{"formula": "AlVC2", "sg": "#166", "case": "on the lattice of AlNbC2", "xc": "PBEsol", "electronic DOS in a window of about ±0.2 eV centered on the Fermi energy [states/eV per atom]": 0.297, "⟨vF⟩ [10⁵ m/s]": 4.508, "direction-averaged ωp [eV]": 4.093, "ab-plane unscreened plasma frequency [eV]": 4.136, "ωp ∥ c [eV]": 4.007, "direction-averaged ρλ [10⁻¹⁶ Ω m²]": 14.98}
{"formula": "hexagonal TiB2", "case": "-4.5% biaxial strain in the (0001) plane", "experiment": "unstrained TiB2 (P6/mmm): volume 8.55 Å³/atom (diffraction)", "xc": "r²SCAN", "volume [Å3/atom]": 7.9}
{"formula": "ScAuGe", "sg": "#216", "xc": "LDA (VWN)", "calculated E_gap [eV]": 0.33}
{"formula": "BaGaGeH", "sg": "#156", "xc": "PBEsol", "volume [Å3/atom]": 20.4}
{"formula": "RhIn3", "sg": "Pm-3m", "xc": "r²SCAN", "⟨vF⟩ [10⁵ m/s]": 4.988}
{"formula": "half-Heusler LiInSi", "xc": "PET-OMAD-S (machine-learned potential)", "arithmetic mean of the Voigt and Reuss shear moduli [GPa]": 33.51, "E_VRH [GPa]": 82.33, "single-crystal elastic constant C11 [GPa]": 86.94, "single-crystal elastic constant C12 [GPa]": 32.38, "single-crystal elastic constant C44 [GPa]": 38.44, "Poisson's ratio (Voigt–Reuss–Hill average)": 0.229}
{"formula": "In3P2As", "sg": "#156", "xc": "PBE", "remark": "doubtful: the gap is so narrow that the bands may be crossed or inverted", "calculated direct band gap [eV]": 0.026}
{"formula": "Ca3NSb", "sg": "Pm-3m", "case": "+0.8% uniaxial strain along [001]", "xc": "RPBE", "hole effective mass mh* harmonically averaged over directions [mₑ]": 0.177, "energy relative to the unstrained structure [meV per atom]": 0.517, "axial stress under uniaxial loading (tensile positive) [GPa]": 0.843}